Computed values

According to PET-OMat-S (machine-learned potential), Co3PdB2 [Fmm2] (uniaxially strained by -3% along [001]) has a volume of 9.5 Å³/atom.
At the r²SCAN level, WMoP3N [Cm] shows a volume of 13.3 Å³/atom.
At the GGA-PBE level, TaNbAsP [Cm] (uniaxially strained by +2.4% along [010]) shows a volume of 16.9 Å³/atom.
At the r²SCAN level, Zr2Si3C2Ge3 [R3m] shows a volume of 17.9 Å³/atom.
According to GGA-PBE, 2H-copper(I) gallium oxide [P6_3/mmc] has a volume of 11.4 Å³/atom. Experiment gives CuGaO2 (R-3m) a volume of 11.32 Å³/atom (diffraction).
According to CHGNet 0.3.0 (machine-learned potential), ZrO2 [P42/nmc] has a volume of 11.7 Å³/atom. In the lab, it shows a volume of 11.13 Å³/atom (diffraction).
At the GGA-PBE level, BaSb2O6 [P-31m] (+1.2% biaxial strain in the (0001) plane) shows a volume of 16.6 Å³/atom. Measurements on unstrained BaSb2O6 (P-31m) find a volume of 15.59 Å³/atom (294 K, diffraction).
According to GFN1-xTB (tight binding), rock-salt titanium(III) nitride (uniaxially strained by -1.5% along [001]) has a volume of 9.1 Å³/atom. In the lab, unstrained TiN (Fm-3m) shows a volume of 9.51 Å³/atom (diffraction).
According to revPBE, cuprite red copper oxide has a volume of 13.7 Å³/atom. As measured, it has a volume of 12.97 Å³/atom (diffraction).
At the r²SCAN level, cubic perovskite rubidium magnesium trifluoride shows a volume of 13.4 Å³/atom.
At the PET-MAD-S 1.6 (machine-learned potential) level, sodium tetrahydroaluminate [I4_1/a] shows a volume of 11.4 Å³/atom. Experiment gives it a volume of 11.92 Å³/atom (diffraction).
According to GGA-PBEsol, RuCoAl2 [P4/mmm] has a volume of 12.3 Å³/atom.
According to GGA-PBEsol, InGa2Al3N6 [P3m1] (-1% uniaxial strain along [0001]) has a volume of 11.5 Å³/atom.
At the PBE+D3(BJ) level, Sn2PtSe6 [P-3m1] (external pressure of 3 GPa) shows a volume of 22.0 Å³/atom.
At the LDA level, rock-salt GeSe [Fm-3m] shows a volume of 20.9 Å³/atom. Experimentally, GeSe (Pnma) has a volume of 22.57 Å³/atom (diffraction).
According to GGA-PBE, PtPdSi4 [R-3m] has a volume of 15.6 Å³/atom.